DFT results

Ta4FeCo (space group No. 97) / GGA-PBEsol / average DOS within approximately ±0.2 eV of the Fermi level: 1.006 states/eV per atom
Zn2La2CuAgP4 (space group Cm) / HSE12 / volume: 20 Å³/atom
calcium pyroantimonate (space group No. 12) / r2SCAN+D3(BJ) / volume: 16 Å³/atom; vs expt.: Ca2Sb2O7 (Fd-3m): volume = 12.27 Å³/atom (diffraction)
TaMo3 (space group No. 71), +3% shear strain between [010] and [001] / EAM (force field) / lowest optical phonon frequency at Γ (imaginary shown as negative): 136.4 1/cm